HSE06 predicts that ZrSc2SrO6 [R32, #155] has a calculated minimum direct band gap of 4.653 eV. As measured, MnTiO3 (R3c) at ambient pressure has an ordered moment of 3.9 μB (for Mn, at 2 K, by neutron diffraction). PBE+U gives MnTiO3 (manganese(II) titanate) [R3c, #161] (external pressure of 8 GPa) a highest spin moment of any atom of 4.045 Bohr magnetons. Experiment gives unstrained NaZnP (P4/nmm) a = 4.066 Å. PBEsol gives NaZnP [P4/nmm] (+1.5% uniaxial strain along [001]) a lattice constant a of 3.997 Å, a cell parameter along the c axis of 6.949 Å, a density of 3.570 g cm⁻³, an average nearest-neighbor distance of 2.651 Å, a d_min(P–first shell) of 2.476 Å and a longest center-to-vertex distance in the P coordination polyhedron of 2.476 Å. vdW-DF gives MnFePd3Ni3 [Pmm2] a N(E) within ~0.2 eV of E_F of 0.694 states/eV per atom, a spin polarization near the Fermi level of -44.90 % and a highest spin moment of any atom of 3.556 Bohr magnetons. PBE+D3(BJ) gives ScBP2 [P-3m1, #164] (+1.5% [0001] uniaxial strain) a volume of 14.0 Å³/atom. PET-OMAD-S+D3(BJ) (machine-learned potential) gives CdI2-type nickel dioxide (+1.5% equibiaxial strain in (0001), other strain components zero) a lowest ω_opt(Γ) (< 0 if imaginary) of 468.4 cm^-1. PBE predicts that PbAl2SrO6 [P4/mmm, #123] (cell parameters taken from BaAl2PbO6) has an average nearest-neighbor distance of 2.085 Å and a mean distance between the strontium site and the 12 closest atoms of 2.750 Å. PBE gives a nanosheet of MoW3S7Te (strained +2.4% along both in-plane axes) (remark: doubtful) an IP of 5.13 eV. LDA gives L12 PdCu3 [Pm-3m] (-1% biaxial strain in the (001) plane) (remark: doubtful) an average Fermi velocity of 7.077 10⁵ m/s. PBE gives ordered Sn0.1Si0.4Ge0.5 [R3m, #160] an E_f of 0.07 eV/atom. In the lab, Na3P (P63/mmc) shows a formation enthalpy of -32 kcal/mol (Na3As type). PET-OMat-S (machine-learned potential) predicts that hexagonal sodium phosphide [P6_3/mmc, #194] has an E_f of -0.35 eV/atom. PBEsol gives Sn2CoMnO6 [R3, #146] (-2.4% (0001) biaxial strain) a relative change in the (0001) interplanar spacing of 2.692 %. Tersoff (force field) gives SiGe [Ama2] (+1.6% uniaxial strain along [100]) a strain energy per atom of 2.427 meV/atom and a uniaxial stress (tension positive) of 2.296 GPa. BLYP predicts that LiGa3 [Pm-3m] has a calculated bandgap energy of 0.00 eV. PET-MAD-S 1.6 (machine-learned potential) gives Sn2GeC [P3m1, #156] a lowest ω_opt(Γ) (< 0 if imaginary) of 36.96 cm^-1. PBE predicts that Pt2CuAl6 [I4/mmm] (+1.5% biaxial strain in the (001) plane, other dimensions held) (remark: without LO-TO splitting) has a highest phonon wavenumber at q = 0 (without LO–TO splitting) of 282 cm^-1. Measurements on unstrained Si (phase not stated) find an electron mass of 0.19 m_e (smallest effective mass). vdW-DF-C09 gives open-framework silicon (Si24) (-1.2% [010] uniaxial strain) (remark: doubtful: the result may have an error that comes from the set-up or the analysis) a conduction-band effective mass of 0.29 m₀. PBEsol predicts that GaAl2BAs4 [P-42m, #111] (+2.4% equibiaxial strain in (001), other strain components zero) has a conduction-band effective mass of 0.21 m₀. PBE gives ScGaP2O8 [P-4] (+2% biaxial strain in the (001) plane) a calculated minimum direct band gap of 4.989 eV. PBE+D3 gives GaNaSSe [P-6m2, #187] (remark: doubtful: it includes the strain energy of another functional's geometry) an E_f of -0.34 eV/atom. When SrCl2 (Fm-3m) is measured, the band gap is 7.5 eV. PBE gives cubic strontium chloride a calculated bandgap energy of 5.22 eV. PBEsol gives WZrTe8 [P422, #89] a volume of 28.9 Å³/atom. PBEsol+D3(BJ)-ATM predicts that ZrTiO4 [I-4m2] (+2% biaxial strain in the (001) plane, other dimensions held) has a conduction-band effective mass of 0.74 m₀. MACE-MPA-0+D3(BJ) (machine-learned potential) gives SnSi7C8 [Cm] (+1% biaxial strain in the (001) plane) a strain energy per atom of 3.417 meV/atom and a mean in-plane stress (negative in compression) of 4.929 GPa. MACE-MPA-0 (machine-learned potential) gives Au4Cu2Pd3Sn3 [P3m1] a volume of 20.4 Å³/atom. PBEsol gives ordered Sn1.5Si0.5Pb [Cm, #8] a N(E) within ~0.2 eV of E_F of 0.145 states/eV per atom. LDA gives ordered PdGe0.5Si0.5 [Pmn2_1, #31] (-0.75% (001) biaxial strain) a N(E) within ~0.2 eV of E_F of 0.240 states/eV per atom, a strain energy per atom of 1.208 meV/atom and a mean in-plane stress (negative in compression) of -1.671 GPa. Experimentally, GeO2 (rutile, P42/mnm) has a band gap of 4.68 eV. revPBE gives α-cristobalite GeO2 [P41212] a calculated bandgap energy of 2.91 eV. r2SCAN predicts that cubic LaScO3 (cell parameters taken from ScInO3) has a Hill-averaged shear modulus G_H of 104.0 GPa, a Young's modulus (Voigt–Reuss–Hill average) of 264.0 GPa, a C11 of 388.8 GPa, a C12 of 92.60 GPa and a C44 of 81.75 GPa. As measured, unstrained VB2 (P6/mmm) has a volume of 7.82 Å³/atom (diffraction). PBEsol predicts that hexagonal vanadium diboride (-1% (0001) biaxial strain) has a volume of 7.6 Å³/atom. PBEsol gives GaScY2N4 [P2/m, #10] an E_f of -1.40 eV/atom. SevenNet-l3i5 (machine-learned potential) predicts that TiHfSr2O6 [P4/mcc, #124] has an E_f of -3.25 eV/atom.